First-principles data

GGA-PBEsol gives Ni7Si (Fm-3m) (+1.2% [111] uniaxial strain) an atomic volume of 10.4 Å^3/atom.
WC predicts that TiMoAs2 (Pmc21) (+2% uniaxial strain along [001], other dimensions held) has a near-Fermi-level density of states (DOS, window half-width ≈ 0.2 eV) of 0.479 states/eV per atom.
r2SCAN+D3(BJ) predicts that C12H10Cl2HgN2O4 (P-1) (2 GPa) has an atomic volume of 10.0 Å^3/atom. Experimentally, C12H10Cl2HgN2O4 (P-1) at ambient pressure has a volume of 11.63 Å³/atom (298 K, diffraction).
OFR2 predicts that LiHf2Cl6 (P-31m) (at 1.5 GPa) has an atomic volume of 20.1 Å^3/atom.
HSE06 predicts that Pt4MgGa5 (Cm) has a calculated band-gap energy of 0.00 eV.
HSE06 gives TaNbVN3 (P3m1) (+1.5% (0001) biaxial strain) an atomic volume of 10.2 Å^3/atom.
rSCAN gives Sr2BiTaO6 (Amm2) (with the lattice vectors of Ba2BiTaO6) an electron band mass of 1.10 mₑ.
BEEF-vdW gives Zr2Mo2CrC5 (R3m) (+2% uniaxial strain along [0001]) a near-Fermi-level density of states (DOS, window half-width ≈ 0.2 eV) of 0.301 states/eV per atom, a spin polarisation in the vicinity of the Fermi level of 5.38 % and a largest on-site spin moment of 2.093 μ_B.